## Pb₂CrWO₆ [Fm3̄m]
HSE06 results
maximum atom-resolved spin moment: 2.663 Bohr magnetons

## K₂LiCrH₆ [P3̄m1]
PBEsol results
E_form: -0.2 eV/atom

## Be₃ZnSTe₃ [R3m]
r2SCAN results
arithmetic mean of the Voigt and Reuss shear moduli: 40.28 GPa
Young's modulus (Voigt–Reuss–Hill average): 99.59 GPa
elastic constant C11: 121.9 GPa
elastic constant C12: 34.83 GPa
elastic constant C13: 30.74 GPa

## ordered In₀.₈Ga₀.₂As₀.₁P₀.₁Sb₀.₈ [C222]
MACE-MPA-0 (machine-learned potential) results
incompressibility: 45 GPa

## Nb₂Mg [I4/mmm]
r2SCAN results
incompressibility: 92 GPa

## Ni₂SnSb [P6̄m2]
HSE06 results
DOS near EF (about ±0.2 eV): 0.342 states/eV per atom
average Fermi velocity: 9.543 10⁵ m/s

## NiSi [Pmmn]
optPBE-vdW results
reflectance at 589 nm: 55.91 %
n at 589 nm: 3.290
extinction coefficient κ (λ = 589 nm): 3.383
n at 193 nm: 1.517
extinction coefficient κ (λ = 193 nm): 2.731
expt.: NiSi (Pnma): refractive index 1.541 (at 1549.8 nm, polycrystalline film)

## Zr₂NiPd [Pmc2₁]
MACE-MPA-0 (machine-learned potential) results
remark: without LO-TO splitting
highest Γ-point phonon frequency: 176 cm^-1

## Sc2AuGa3 [P3m1], +5.4% shear strain between [0001] and [11-20]
LAK results
DOS near EF (about ±0.2 eV): 0.232 states/eV per atom

## PdSn [Pnma]
PET-MAD-S 1.6 (machine-learned potential) results
atomic volume: 20 Å³/atom
expt.: volume 18.74 Å³/atom (diffraction)

## Pd2Au3AgIn3 [P-62m], at 2.5 GPa
PET-MAD-S 1.6 (machine-learned potential) results
atomic volume: 18 Å³/atom

## Ag₆Cu [R3̄]
r2SCAN results
unit cell dimension a: 7.566 angstrom
lattice parameter c: 6.994 angstrom
theoretical density: 10.21 g/cm3
⟨dNN⟩: 2.793 angstrom

## BaNbS3 [Pm-3m]
r2SCAN results
E_form: -1.7 eV/atom

## NaICl₂ [P6₃/mmc]
SOGGA11 results
Debye temperature from elastic constants: 136.7 K

## Cr₂Fe [P3̄m1]
AM05 results
DOS near EF (about ±0.2 eV): 1.038 states/eV per atom
average Fermi velocity: 3.205 10⁵ m/s
spin polarization near the Fermi level: 36.56 %
maximum atom-resolved spin moment: 1.761 Bohr magnetons

## In₂B₂As₃Bi [Fmm2]
WC results
DOS near EF (about ±0.2 eV): 0.430 states/eV per atom

## PtNi₆Cu [P4/mmm]
r2SCAN+rVV10 results
atomic volume: 11 Å³/atom

## Ti₂CoSb [P2₁/m]
HISS results
DOS near EF (about ±0.2 eV): 0.354 states/eV per atom

## TaP [I41md], +0.8% uniaxial strain along [110]
HSE06 results
atomic volume: 16 Å³/atom

## Nb2WRe5 [Imm2]
MACE-MPA-0 (machine-learned potential) results
arithmetic mean of the Voigt and Reuss shear moduli: 117.0 GPa
Young's modulus (Voigt–Reuss–Hill average): 314.6 GPa
isotropic Poisson ratio (VRH): 0.344
polycrystalline longitudinal sound velocity: 5.368 km s⁻¹
polycrystalline shear wave velocity: 2.615 km s⁻¹
Debye temperature from elastic constants: 348.7 K

## K₂TaCl₆ [Fm3̄m], -1% biaxial strain in the (110) plane
SevenNet-l3i5 (machine-learned potential) results
atomic volume: 29 Å³/atom
expt.: unstrained K2TaCl6 (Fm-3m): volume 27.72 Å³/atom (293 K, diffraction)

## Bi₃SbSeTe₅ [R3m], +1% biaxial strain in the (0001) plane
r2SCAN+D3(BJ) results
elastic strain energy: 1.475 meV/atom
avg. in-plane stress (+ = tension): 0.709 GPa

## RaCrS₂ [P4/nmm]
PBEsol results
E_form: -1.2 eV/atom

## Sn₂HfS₆, freestanding sheet, on the lattice of Sn2PtS6
HSEsol results
valence band maximum below the vacuum level: 7.2 eV

## Ni₄V₂Ge₅ [Ibam], +2% uniaxial strain along [100]
HSE06 results
calculated bandgap energy: 0.0 eV

## purple plague (AuAl₂) [Fm3̄m], +3% shear strain between [001] and [110]
AM05 results
DOS near EF (about ±0.2 eV): 0.302 states/eV per atom
average Fermi velocity: 10.78 10⁵ m/s

## C4H8I4Sn [P-421c], +1.5% biaxial strain in the (110) plane
rVV10 results
atomic volume: 19 Å³/atom
expt.: unstrained C4H8I4Sn (P-421c): volume 19.25 Å³/atom (298 K, diffraction)

## RbMgCrF6 [P312]
r2SCAN results
incompressibility: 42 GPa

## Hf₂VSe₄Te₂ [Cm]
r2SCAN+D3(BJ) results
atomic volume: 26 Å³/atom

## ordered Zr₀.₅Ti₀.₅NiSi [P4̄m2], on the lattice of ZrTiPt2Si2
LDA results
calculated minimum direct band gap: 0.617 eV

## Rb₂K₂CdP₂ [R3̄m]
PBEsol results
lowest Γ-point phonon frequency excluding acoustic modes (imaginary reported as negative): 43.43 cm^-1

## WTi₂IrO₈ [Cmm2], at 20 GPa
PBEsol results
DOS near EF (about ±0.4 eV): 0.178 states/eV per atom